First-principles data

Crystal  Symmetry  Functional  Result  measured
KRbSn2O3  R-3m  DFT (LDA)  D_calc 4.673 g/cc; average nearest-neighbour interatomic distance 2.293 Å; a-axis lattice constant 5.948 Å; unit-cell parameter c 14.27 Å; mean Rb–neighbor distance (6 nearest neighbors) 2.933 Å; mean K–neighbor distance (6 nearest neighbors) 2.974 Å  -
Ga2Al2SbAs3  #42  DFT-PBE  D_calc 4.454 g/cc; average nearest-neighbour interatomic distance 2.510 Å; a-axis lattice constant 8.292 Å; lattice constant b 8.300 Å; unit-cell parameter c 11.70 Å; mean Sb–neighbor distance (4 nearest neighbors) 2.650 Å  -
Co3NiGeSi3  #6  DFT-PBEsol  D_calc 6.888 g/cc; average nearest-neighbour interatomic distance 2.268 Å; a-axis lattice constant 5.206 Å; lattice constant b 3.098 Å; unit-cell parameter c 5.864 Å; angle β between the conventional lattice vectors a and c 90.11 deg  -
Rb2Pb2Sn2O7  #147  DFT-PBEsol  D_calc 5.567 g/cc; average nearest-neighbour interatomic distance 2.142 Å; a-axis lattice constant 6.121 Å; unit-cell parameter c 8.594 Å; mean Rb–neighbor distance (9 nearest neighbors) 3.156 Å  -
SiC  #5  DFT-PBEsol  D_calc 3.151 g/cc; average nearest-neighbour interatomic distance 1.803 Å; mean C–neighbor distance (4 nearest neighbors) 1.814 Å  SiC (mixed 4H and 6H, P63mc): density = 3.21 g/cm³ (ceramic, sintered with 1.5 wt% C added, about 0.6 wt% O in powder)
InGaSe2  P4/nbm  DFT-PBEsol  D_calc 5.808 g/cc; average nearest-neighbour interatomic distance 2.670 Å; a-axis lattice constant 7.781 Å; unit-cell parameter c 6.470 Å; mean In–neighbor distance (4 nearest neighbors) 2.915 Å; mean Ga–neighbor distance (4 nearest neighbors) 2.875 Å  -
Mg4I5Br3  #8  PBE+D3(BJ)  D_calc 4.322 g/cc; average nearest-neighbour interatomic distance 2.780 Å; a-axis lattice constant 13.84 Å; lattice constant b 8.037 Å; unit-cell parameter c 6.713 Å; angle β between the conventional lattice vectors a and c 91.75 deg  -
TaTe4  #124  DFT-PBEsol  D_calc 7.986 g/cc; average nearest-neighbour interatomic distance 2.866 Å; a-axis lattice constant 6.509 Å; unit-cell parameter c 6.786 Å; mean Ta–neighbor distance (8 nearest neighbors) 2.866 Å  a = 6.51, c = 6.81 Å (powder X-ray diffraction)
Cs3TlPb4Br12  #6  DFT-PBE  D_calc 5.050 g/cc; average nearest-neighbour interatomic distance 3.127 Å; a-axis lattice constant 10.05 Å; lattice constant b 4.620 Å; unit-cell parameter c 16.94 Å; angle β between the conventional lattice vectors a and c 90.38 deg  -
CdMgMoWO8  #3  DFT-PBE  D_calc 6.233 g/cc; average nearest-neighbour interatomic distance 1.892 Å; a-axis lattice constant 4.903 Å; lattice constant b 5.876 Å; unit-cell parameter c 5.035 Å; angle β between the conventional lattice vectors a and c 90.94 deg  -
ScIn3N4  #215  DFT-PBE  D_calc 5.883 g/cc; average nearest-neighbour interatomic distance 2.141 Å; a-axis lattice constant 5.010 Å; mean Sc–neighbor distance (4 nearest neighbors) 2.113 Å; mean In–neighbor distance (4 nearest neighbors) 2.189 Å  -
BeZn  R-3m  DFT-PBEsol  D_calc 5.661 g/cc; average nearest-neighbour interatomic distance 2.376 Å; a-axis lattice constant 4.487 Å; unit-cell parameter c 11.26 Å; mean Be–neighbor distance (12 nearest neighbors) 2.456 Å; mean Zn–neighbor distance (12 nearest neighbors) 2.588 Å  -